Computed values

TiTaSiGe (Pmmm), -2% biaxial strain in the (001) plane | GGA-PBE | atomic volume: 15.6 Å3/atom
rhombohedral InGaO3 (R-3, no. 148) | GGA-PBE | atomic volume: 11.5 Å3/atom; vs observed: InGaO3 (P63/mmc): volume = 11.42 Å³/atom (diffraction)
rhombohedral InAu3O2 (R-3m, no. 166) | GGA-PBEsol | atomic volume: 18.8 Å3/atom
cubic Si5Ge3 (P-43m, no. 215), -1.5% strain applied along the [110] axis | SevenNet-0 (machine-learned potential) | atomic volume: 21.4 Å3/atom
orthorhombic ZrHfO4 (Pmc21, no. 26) | GGA-PBE | atomic volume: 12.0 Å3/atom
Y3Sc2InN6 (P2/m), +0.75% uniaxial strain along [100] | GGA-PBEsol | atomic volume: 13.1 Å3/atom
rock-salt SrTe (Fm-3m, no. 225), -1% strain applied along the [111] axis | CHGNet 0.3.0 (machine-learned potential) | atomic volume: 37.5 Å3/atom
triclinic Li2W2O7 (P-1, no. 2), (001) biaxial strain, ε = +2% | PET-OMat-S (machine-learned potential) | atomic volume: 13.4 Å3/atom; vs observed: unstrained Li2W2O7 (P-1): volume = 12.26 Å³/atom (diffraction)
monoclinic Ni2PAsS2 (P21, no. 4) | PET-OMat-S (machine-learned potential) | atomic volume: 14.8 Å3/atom
zinc-blende SiGe | DFT-LDA | atomic volume: 20.8 Å3/atom
cubic Cu3In (Pm-3m, no. 221) | GGA-PBEsol | atomic volume: 13.6 Å3/atom
monoclinic Sb2S3 (C2/m, no. 12), (001) biaxial strain, ε = -1.5% | MACE-MPA-0+D3(BJ) (machine-learned potential) | atomic volume: 24.0 Å3/atom; vs observed: unstrained Sb2S3 (Pnma): volume = 24.22 Å³/atom (128 K, diffraction)
Cu3Au-type AuAg3 | DFT-LDA | atomic volume: 16.2 Å3/atom
rhombohedral PbGePAs (R3m, no. 160), at p = 4 GPa | PBE+D3(BJ) | atomic volume: 25.7 Å3/atom
ZrPdSe4 (P2/m), -2.4% uniaxial strain along [001] | rev-vdW-DF2 | atomic volume: 22.4 Å3/atom
SbTe (P-3m1) | DFT-LDA | atomic volume: 31.0 Å3/atom
rhombohedral Al8AsP3Sb4 (R3m, no. 160), +3% strain applied along the [11-20] axis | SevenNet-0 (machine-learned potential) | atomic volume: 25.5 Å3/atom
FeSi-type RuGe | GGA-PBEsol | atomic volume: 14.2 Å3/atom
trigonal SnGeO4 (P321, no. 150), at p = 0.5 GPa | PET-OMAD-S (machine-learned potential) | atomic volume: 20.0 Å3/atom
hexagonal Nb4VC2N3 (P-6m2, no. 187), -2.25% strain applied along the [11-20] axis | r²SCAN | atomic volume: 10.7 Å3/atom
tetragonal SrHfBi2Sb4 (P4/mmm, no. 123) | MACE-MPA-0 (machine-learned potential) | atomic volume: 28.1 Å3/atom
cubic InAs (Pa-3, no. 205) | GFN1-xTB (tight binding) | atomic volume: 24.0 Å3/atom; vs observed: InAs (F-43m): volume = 27.79 Å³/atom (diffraction)
trigonal Hg2BiBr (P3m1, no. 156) | PBEsol+D3(BJ) | atomic volume: 30.2 Å3/atom
rhombohedral CdSnO3 (R32, no. 155) | GGA-PBEsol | atomic volume: 13.0 Å3/atom
AlSnTe2 (P4/mmm) | LAK | atomic volume: 30.6 Å3/atom
orthorhombic AlB3N4 (Imm2, no. 44), at p = 0.5 GPa | PET-MAD-S 1.6+D3(BJ) (machine-learned potential) | atomic volume: 9.8 Å3/atom
monoclinic PtNi3SiGe3 (Pm, no. 6), (001) biaxial strain, ε = -2.4% | PET-OMat-S (machine-learned potential) | atomic volume: 13.9 Å3/atom
tetragonal Pb2HfSnO6 (P4/mmm, no. 123) | DFT-LDA | atomic volume: 13.4 Å3/atom
2H-WSe2 | rev-vdW-DF2 | atomic volume: 20.6 Å3/atom; vs observed: volume = 20.15 Å³/atom (diffraction)
monoclinic Mg2Zn3CdO6 (Cm, no. 8), +1.5% strain applied along the [010] axis | SevenNet-0+D3(BJ) (machine-learned potential) | atomic volume: 12.8 Å3/atom
ZnBi2O6 (P42/mnm), +2% biaxial strain in the (001) plane | GGA-PBE | atomic volume: 13.8 Å3/atom
tetragonal Li3Ge2 (P4/mbm, no. 127) | PET-OMat-S (machine-learned potential) | atomic volume: 17.0 Å3/atom